{"formula": "tantalum niobium carbide (Ta₂NbC₃)", "sg": "I4/mmm, tetragonal", "case": "(110)-oriented surface, 4.5 Å thick", "xc": "PBE", "calculated bandgap energy [eV]": 0.00}
{"formula": "zinc cadmium oxide (Zn₂CdO₃)", "sg": "Cmc2₁, orthorhombic", "xc": "r2SCAN+D4", "calculated bandgap energy [eV]": 0.66}
{"formula": "GeSi₂", "sg": "I-4m2, tetragonal", "xc": "rev-vdW-DF2", "calculated bandgap energy [eV]": 0.56}
{"formula": "bcc V", "case": "(110)-oriented surface, 6.3 Å thick", "experiment": "bulk V (Im-3m): band gap 0 eV (a metal, no gap)", "xc": "PBEsol", "calculated bandgap energy [eV]": 0.00}
{"formula": "ZnIn₂Te₂Se₂", "sg": "Fmm2, orthorhombic", "xc": "PBEsol", "calculated bandgap energy [eV]": 0.36}
{"formula": "AsPV2O8", "sg": "Amm2", "xc": "LDA+U", "calculated bandgap energy [eV]": 1.47}
{"formula": "ordered Sc₀.₅Ga₀.₅N", "sg": "P3m1, trigonal", "xc": "HSE06", "calculated bandgap energy [eV]": 3.29}
{"formula": "AlGa3Sb4", "sg": "P3m1", "xc": "LDA", "calculated bandgap energy [eV]": 0.00}